Computed values

[r2SCAN+rVV10] V2MnBr6 (No. 12), neutral Vac_Br (next to 1 Mn and 2 V), 27 atoms per supercell (remark: not the ground state): cell spin magnetic moment = 34 Bohr magnetons, maximum spin magnetic moment on a single atom = 4.634 Bohr magnetons
[SevenNet-l3i5 (machine-learned potential)] LiNbRhIn (No. 216): average volume per atom = 16 Å^3/atom
[r²SCAN] SrCu2Si2 (No. 139): ΔH_f = -0.4 eV per atom
[HSE06] Ti3AuAl2 (Cmmm), (100) surface, 3.9 Å film: vacuum work function = 3.8 eV
[r²SCAN] Mg2ZnNiO4 (Cmmm) (remark: not the ground state): speed of sound (shear waves, polycrystal) = 4.564 km/s, elastic-constant Debye temperature T_D = 716.7 K
[r2SCAN+rVV10] W2Mo8Cr (No. 12), (100) facet, 7.6 Å thick layer: surface formation energy = 4.1 J/m2
[r²SCAN] beta-Hg (I4/mmm), neutral C interstitial, 32-atom cell, from the pure elements (remark: doubtful: it relaxed to a cell whose proportions differ from the given one's by over 8%): ΔE_f = 4.6 eV
[r²SCAN] MnAuAg (No. 107), (110) facet, 11.7 Å thick layer: calculated electronic band gap = 0.0 eV
[r²SCAN] WVS2Se2 (No. 1), Bi_S (site 4 of 4), substitution level 1/8 (remark: doubtful: it includes the strain energy of another functional's geometry): substitutional energy = 2.4 eV
[PBEsol] FeCoPt2 (No. 139), (100) facet, 7.5 Å thick layer: total magnetic moment per atom = 1.4 μ_B/atom
[PBEsol] Ti3Ru2Sn3 (No. 189), (10-10) facet, 6.3 Å thick layer: calculated electronic band gap = 0.0 eV
[HLE16] Ge4SSe3 (Cmc21), sheet, 1 layer: harmonic mean of the directional hole effective masses = 0.293 m_e
[PBEsol] ordered Pb2SnSe1.5Te1.5 (No. 1), neutral V_Se (site 1 of 3), 24 atoms per supercell: mean radial displacement of the defect's first coordination shell (positive outward) = -0.058 Å, maximum host-atom displacement = 0.270 Å
[r²SCAN] ordered Hf0.5Ti0.5RhSi (No. 31): speed of sound (shear waves, polycrystal) = 3.383 km/s, elastic-constant Debye temperature T_D = 455.1 K
[PET-OMat-S (machine-learned potential)] Ti3MoIr (No. 63): G_VRH = 71.47 GPa, Young's modulus (Voigt–Reuss–Hill average) = 188.1 GPa, Poisson's ratio (Hill) = 0.316, longitudinal sound speed in the polycrystalline material = 5.377 km/s, speed of sound (shear waves, polycrystal) = 2.788 km/s, elastic-constant Debye temperature T_D = 371.9 K
[BLYP] Sn2TiO4 (No. 135), Si_Ti, substitution level 1/4: calculated maximum gap around the Fermi energy = 1.047 eV, calculated gap between the highest occupied and lowest unoccupied levels = 1.047 eV; vs observed: Sn2TiO4 (P42/mbc): optical gap 1.5 eV (roughly, the onset of the photovoltage, at an unstated temperature, by surface photovoltage spectroscopy, on a powder)